Simulation summary

According to MACE-MPA-0 (machine-learned potential), CuGaO<sub>2</sub> in Pna2<sub>1</sub>, no. 33 has a V/N of 12.4 Å³/atom. Measurements on CuGaO2 (Pna21) find a volume of 11.90 Å³/atom (293 K, diffraction). At the MACE-MPA-0 (machine-learned potential) level, CaH<sub>2</sub>GeO<sub>4</sub> in I-42d, no. 122 shows a V/N of 10.7 Å³/atom.